Calculated properties

## NiPt3Si4 in P21/m
r2SCAN meta-GGA results
resistivity at 300 K: 23.0 μΩ cm

## InSb-IV in Cmcm, no. 63
PBEsol+SOC results
resistivity at 300 K: 21.0 μΩ cm

## Cu2Cd Laves phase in P63/mmc
r2SCAN meta-GGA results
resistivity at 300 K: 6.9 μΩ cm

## CrB-type GeSr
r2SCAN meta-GGA results
resistivity at 300 K: 36.0 μΩ cm

## CGe3Ti5 in P63/mcm, no. 193
r2SCAN meta-GGA results
resistivity at 300 K: 75.0 μΩ cm

## B19 MoIr in Pmma
r2SCAN meta-GGA results
resistivity at 300 K: 11.0 μΩ cm

## Pt2SnY in P63/mmc, no. 194
PBEsol+SOC results
resistivity at 300 K: 21.0 μΩ cm

## Te2Ti in R-3m, no. 166
PBEsol+SOC results
resistivity at 300 K: 59.0 μΩ cm
experiment: Te2Ti (P-3m1): resistivity = 439 μΩ cm (single crystal, 295 K)